First-principles data

1. Cd2SeTe (P3m1), at 4 GPa: r2SCAN V/N 29.5 Å³/atom
2. TiSiTe, sheet: LDA vacuum work function 4.99 eV
3. MoTe2, freestanding sheet: HSE06 E_vac − E_CBM 3.65 eV
4. Ag2PbO2 (C2/c, monoclinic), -3% biaxial strain parallel to (001): CHGNet 0.3.0 (machine-learned potential) strain energy per atom 2.618 meV per atom, average in-plane stress (tensile positive) -0.714 GPa
5. TaVSiGe (Pmm2, orthorhombic): rSCAN V/N 15.1 Å³/atom
6. TaNb3P4 (C2), +2% uniaxial strain along [100]: LDA strain energy per atom 7.558 meV per atom, uniaxial stress σ (positive in tension) 7.782 GPa
7. Au2NiAg (F-43m), on the lattice of Cu2NiAg: PBE average nearest-neighbor distance ⟨d_NN⟩ 2.577 Å, ⟨d⟩ from the Au site to its 8 NNs 2.577 Å
8. BePbCTe (I2_12_12_1, orthorhombic): r2SCAN V/N 24.2 Å³/atom
9. SiSe2 (P4_2/mnm, tetragonal): PBEsol theoretical density 4.901 g/cc, average nearest-neighbor distance ⟨d_NN⟩ 2.406 Å, unit-cell edge length a 5.944 Å, cell length c 3.569 Å, ⟨d⟩ from the Si site to its 6 NNs 2.467 Å [expt.: SiSe2 (Ibam): density = 3.65 g/cm³]
10. WP (P-6m2, hexagonal): PBE Debye temperature from elastic constants 464.6 K [expt.: WP (Pnma): Debye temperature = 472 K (single crystal, calorimetric, low-temperature specific heat)]
11. Zn4CrAlO7 (P6_3/mmc, hexagonal): PBE+U calculated gap between occupied and unoccupied bands at the sampled k-points (may overestimate the band gap, reported as 0 below 0.1 eV) 1.76 eV
12. ordered Mg0.5Cd0.5SnO3 (R3, rhombohedral), -0.5% biaxial strain parallel to (0001): PBEsol+D3 conduction-band effective mass 0.22 m₀